| Crystal | Symmetry | Theory | Remark | Result | experimental value |
|---|---|---|---|---|---|
| Ac1 Be1 Br1 F4 | #12 | DFT-r2SCAN | - | energy above hull (E_hull) 63 meV per atom; E_coh 5.39 eV/atom; crystal density 5.08 g/cc; SOC-corrected formation energy -3.645 eV/atom | - |
| La1 O2 Pr1 Te1 | #107 | r²SCAN shifted to the HSE06 gap | 4f levels left out | direct absorption onset at α = 1 μm⁻¹ 3.00 eV; calculated optical absorption onset relative to Eg 0.44 eV; direct absorption onset at α = 10 μm⁻¹ 3.14 eV; direct-transition absorption coefficient α(589 nm) 0.00 per μm; ideal solar cell efficiency η (thickness L = 0.5 μm, direct absorption) 3.8 % | - |
| KLiTiS3 (potassium lithium titanium sulfide) | #15 | DFT-r2SCAN | - | hole effective mass at 8° from the normal to the ab plane 0.44 mₑ; effective mass of holes at 8° to the a-axis 0.64 mₑ; m*h,b 1.9 mₑ | - |
| MgNiFe4O8 (magnesium nickel iron oxide) | #12 | DFT-HSE06 | - | calculated VBM–CBM gap 2.50 eV | MgNiFe4O8 (alloy, Fd-3m): band gap = 1.92 eV (nanostructure, UV-visible spectroscopy) |
| Y-Ir-Pt-Ga compound Y2IrPt3Ga4 | #115 | DFT-r2SCAN | - | volume per atom 18.2 Å^3/atom | - |
| Ag1 As1 O5 Pd1 | #15 | DFT-r2SCAN | - | elastic modulus c11 150 GPa; elastic modulus c12 86.0 GPa; elastic modulus c13 72.0 GPa; elastic modulus c22 225 GPa; elastic modulus c23 85.7 GPa; elastic modulus c33 159 GPa | - |
| Y3Co2Ag | P4/mmm | r²SCAN+SOC | - | orbital moment per Co atom (M ∥ c) 0.053 μB; Co orbital moment for magnetization along the a axis 0.055 μB | - |
| AgBiAuTe3 (silver bismuth gold telluride) | #11 | r²SCAN+rVV10 | - | EFG Vzz (Ag) -4.66 ×10²¹ V/m²; silver electric field gradient (EFG) asymmetry parameter 0.21; EFG Vzz (Bi) -9.26 ×10²¹ V/m²; bismuth electric field gradient (EFG) asymmetry parameter 0.28; Bi NQCC (absolute value) 94.5 MHz; highest pure quadrupole resonance frequency of bismuth 15.7 MHz | - |
| Na3WN3 (sodium tungsten nitride) | #9 | r²SCAN+SOC | - | valence-band spin splitting 0.00 meV; conduction-band spin splitting 0.00 meV; spin-splitting strength α in the conduction band 0.05 eV Å | - |
| Ba2Au4In3Ge | P-4m2 | DFT-r2SCAN | - | g(EF) 0.55 per eV per atom | - |
| K2U2MoO10 (potassium uranium molybdenum oxide) | #14 | DFT-r2SCAN | - | electron effective mass 27.00 mₑ | - |
| CsAgBr2 (cesium silver bromide) | #129 | r²SCAN+rVV10 | - | effective mass of electrons in the (001) plane 0.27 mₑ; electron effective mass along the c axis 0.36 mₑ | - |
| Cu2 Hg1 S3 Si1 Te1 | #8 | GW (G0W0@r²SCAN) | - | quasiparticle residue at the top of the valence band 0.71; QP weight at the CBM 0.76 | - |
| Sr-Ir-Ag compound Sr3IrAg | #12 | DFT-r2SCAN | - | μ_0M_s 0.014 T; Fermi-level spin polarization 4 % | - |
| YAlSe3 | Cm | r²SCAN+rVV10 shifted to the HSE06 gap | - | calculated optical absorption onset relative to Eg 0.24 eV; direct absorption onset at α = 10 μm⁻¹ 3.29 eV; direct-transition absorption coefficient α(589 nm) 0.28 per μm; ideal solar cell efficiency η (thickness L = 0.5 μm, direct absorption) 16.5 % | - |
| K3Ag2F7 (potassium silver fluoride) | #68 | DFT-r2SCAN | - | g(EF) 0.23 per eV per atom | - |
| CsLiBeI4 (cesium lithium beryllium iodide) | #11 | r²SCAN+rVV10 | - | Li NQCC (absolute value) 0.081 MHz; highest pure quadrupole resonance frequency of lithium 0.044 MHz; EFG Vzz (Be) 0.148 ×10²¹ V/m²; beryllium electric field gradient (EFG) asymmetry parameter 0.43; Be NQCC (absolute value) 0.190 MHz; highest pure quadrupole resonance frequency of beryllium 0.098 MHz | - |
| Ca-Mg-Zn compound Ca5MgZn | #123 | DFT-r2SCAN | - | minimum calcium–zinc bond distance d_min 3.14 Å; minimum calcium–magnesium bond distance d_min 3.67 Å | - |
| PuNbO4 (plutonium niobium oxide) | #15 | DFT-r2SCAN | - | energy above hull (E_hull) 0.0 meV per atom; E_coh 6.77 eV/atom; crystal density 8.45 g/cc; SOC-corrected formation energy -3.254 eV/atom | density = 8.29 g/cm³ (monoclinic) |
| La3Ir7Cu2 | R-3m | DFT-r2SCAN | - | 3d orbital population per Cu atom (occupied states) 9.6; centroid of the occupied Cu 3d PDOS (EF = 0) -3.11 eV | - |
| Sc2BiS (scandium bismuth sulfide) | #160 | DFT-r2SCAN | - | CIE L* 75; a* value 2; color parameter b* 6; chroma C* 6 | - |
| WCo2B4 (tungsten cobalt boride) | #71 | DFT-r2SCAN | - | elastic modulus c11 605 GPa; elastic modulus c12 199 GPa; elastic modulus c13 188 GPa; elastic modulus c22 578 GPa; elastic modulus c23 186 GPa; elastic modulus c33 669 GPa | - |
| Co1 F2 S6 | #2 | r²SCAN+rVV10 | - | elastic modulus c11 41.3 GPa; elastic modulus c12 14.8 GPa; elastic modulus c13 2.6 GPa; elastic modulus c22 64.8 GPa; elastic modulus c23 20.1 GPa; elastic modulus c33 63.7 GPa | - |
| Rb2Pt(SeO3)2 | C2/m | DFT-HSE06 | - | calculated min. direct gap 3.69 eV; calculated SOC-corrected band gap 3.55 eV; calculated lowest direct bandgap including spin-orbit interaction 3.58 eV | - |